DFT results

monoclinic Hf2Zr3S10 [C2/m, monoclinic], 2D sheet, 1-layer / PBE+D3(BJ) / computed E_gap 1.11 eV
α-tin(II) oxide, 2D sheet, 2 monolayers / optB88-vdW / computed E_gap 1.41 eV; vs expt.: SnO (P4/nmm): optical gap 4.2 eV (nanostructure, 1 layer, electron energy-loss onset)
TiO2 [P3121], (10-11) surface, 7.8 Å film / r²SCAN / computed E_gap 3.84 eV; vs expt.: bulk TiO2 (anatase, I41/amd): band gap 3.2 eV
BiSb3Se3Te3 [Cm] / HSE / computed E_gap 0.36 eV
monoclinic SnSi3Ge2N8 [Pm, monoclinic] / r2SCAN+D3(BJ) / computed E_gap 3.12 eV
cubic cesium strontium chloride [Pm-3m, cubic] / PBE0 / computed E_gap 7.09 eV
trigonal InScO3 [P3m1, trigonal], (11-20)-oriented surface, d_slab = 11.8 Å / HSE / computed E_gap 3.52 eV
hexagonal NbCrGe [P-62m, hexagonal] / r²SCAN / computed E_gap 0.00 eV
rocksalt sodium hydride, (110)-oriented surface, d_slab = 8.5 Å / HSE / computed E_gap 3.58 eV
rhombohedral AgScS2 [R3m, rhombohedral], (11-20)-oriented surface, d_slab = 7.5 Å / HSE / computed E_gap 2.92 eV
orthorhombic Pb3SSe2 [Immm, orthorhombic], (001)-oriented surface, d_slab = 19.2 Å / HSE / computed E_gap 0.78 eV
monoclinic SnGeSTe [Cm, monoclinic], (010)-oriented surface, d_slab = 6.3 Å / WC / computed E_gap 0.51 eV
RhLiPb4 [I422] / GGA-PBE / computed E_gap 0.00 eV
monoclinic LaAu3SnAl [P2/m, monoclinic] / LDA / computed E_gap 0.00 eV
monoclinic Sn3S2Se4 [Cm, monoclinic] / LDA / computed E_gap 0.37 eV
orthorhombic NaAgCl2 [Pmmn, orthorhombic] / r²SCAN / computed E_gap 2.82 eV